Simulation summary

Calculations on Sn$_{2}$GeSb in #8 with PBE+D3 yield a polycrystalline transverse sound velocity of 1.742 km s⁻¹ and a Debye temperature from elastic wave velocities of 195.2 K. Calculations on Bi4S3Te3 in C2/m with PBE0 yield a calculated E$_{g}$ of 0.95 eV. In experiments on Bi2Te1.5S1.5 (alloy, R-3m), the band gap is 0.2 eV (ARPES at 10-80 K). With GGA-PBEsol, we obtain for Ge3Si in Cm (-1.5% biaxial strain in the (001) plane) a strain energy E$_{s}$ of 5.102 meV atom⁻¹ and an average in-plane stress (tensile positive) of -2.459 GPa. With revPBE, we obtain for LaTi3Si4 in Pm (-2.4% biaxial strain in the (010) plane) a near-Fermi-level density of states (DOS, window half-width ≈ 0.2 eV) of 0.591 states/eV per atom. With GGA-PBE, we obtain for Mo$_{4}$Mn$_{2}$B in #227 a V/N of 13.4 Å³/atom. With LDA, we obtain for HfVMoSi$_{6}$ in #3 a near-Fermi-level density of states (DOS, window half-width ≈ 0.2 eV) of 0.356 states/eV per atom. Calculations on Co5Cu3 in Fmm2 (-1% biaxial strain in the (010) plane) with GGA-PBEsol yield an a-axis lattice constant of 4.878 Å, a b lattice parameter of 8.188 Å, a cell length c of 8.493 Å, a ρ of 9.502 g cm⁻³, an average distance from each atom to its closest neighbor of 2.437 Å and a shortest Cu nearest-neighbour distance of 2.428 Å. Calculations on TaW$_{4}$Ru$_{3}$ in #65 (with the lattice vectors of TaW$_{4}$Mo$_{3}$) with r²SCAN yield a near-Fermi-level density of states (DOS, window half-width ≈ 0.2 eV) of 1.159 states/eV per atom. With B3LYP, we obtain for SiCO4 in P21 a calculated E$_{g}$ of 8.88 eV. Calculations on Hf2ZrNbO8 in Pmm2 (+1.5% biaxial strain in the (001) plane) with GGA-PBE (remark: doubtful) yield a near-Fermi-level density of states (DOS, window half-width ≈ 0.4 eV) of 0.254 states/eV per atom. With GGA-PBE, we obtain for Zn5SeTe4 in R3m an E$_{f}$ of -0.51 eV/atom. With GGA-PBE, we obtain for infinite-layer SrFeO2 in P4/mmm a V/N of 13.5 Å³/atom. As measured, it has a volume of 13.84 Å³/atom (diffraction). With MACE-MPA-0 (machine-learned potential), we obtain for MgZn3S2Se2 in P3m1 (-2.25% uniaxial strain along [0001]) a strain energy E$_{s}$ of 3.343 meV atom⁻¹ and a uniaxial stress (tension positive) of -2.053 GPa. Calculations on BaSrNF in #160 with GGA-PBEsol yield an a-axis lattice constant of 3.836 Å, a cell length c of 19.39 Å, a ρ of 5.202 g cm⁻³ and an average distance from each atom to its closest neighbor of 2.646 Å. Calculations on LaNbO4 in P-4m2 with HSEsol yield a calculated E$_{g}$ of 2.74 eV. Experiment gives LaNbO4 (C2/c) an optical gap of 4.35 eV (from a fit that allows for excitons, at an unstated temperature, by diffuse reflectance, on a powder). With GGA-PBE, we obtain for Mg$_{3}$CdN in #221 an E$_{f}$ of -0.34 eV/atom. With HSE06@PBE, we obtain for Ga3Al3AsP5 in P1 (at 0.5 GPa) a calculated minimum vertical band gap of 2.304 eV. With GGA-PBEsol, we obtain for NiFe in #187 an a-axis lattice constant of 2.472 Å, a cell length c of 4.060 Å, a ρ of 8.853 g cm⁻³, an average distance from each atom to its closest neighbor of 2.472 Å, a shortest Fe nearest-neighbour distance of 2.472 Å and a longest Fe–neighbour distance in the first coordination sphere of 2.481 Å. When NiFe (tetrataenite, P4/mmm) is measured, the density is 8.275 g/cm³ (calculated from cell). Calculations on Ba$_{3}$HfSn$_{2}$O$_{9}$ in #123 with GGA-PBEsol yield a V/N of 14.2 Å³/atom. Calculations on FePtNi$_{2}$ in #187 (uniaxial strain ε = +2.4% along [1$\bar{1}$00]) with AM05 yield a near-Fermi-level density of states (DOS, window half-width ≈ 0.2 eV) of 1.130 states/eV per atom, a mean Fermi velocity ⟨v$_{F}$⟩ of 2.788 10⁵ m/s, a spin polarization near the Fermi level of -65.43 % and a largest single-site spin moment (m$_{max}$) of 2.676 Bohr magnetons. Calculations on Ba$_{2}$SrTi$_{3}$O$_{9}$ in #65 (20 GPa) with AM05+U yield an orientationally averaged effective hole mass (harmonic average) of 1.024 m_e. With GGA-PBE, we obtain for Li$_{2}$O in #224 (remark: doubtful: the cell is unstable against strain in DFT) a C11 of 47.75 GPa, a C12 of 54.30 GPa and a C44 of 32.94 GPa. Calculations on rock-salt TiN in #225 (uniaxial strain ε = +0.5% along [110]) with GFN1-xTB (tight binding) yield a lowest optical phonon frequency at Γ (imaginary shown as negative) of 284.2 cm^-1. Calculations on HfRuTiN$_{3}$ in #44 with r²SCAN yield a near-Fermi-level density of states (DOS, window half-width ≈ 0.2 eV) of 0.351 states/eV per atom.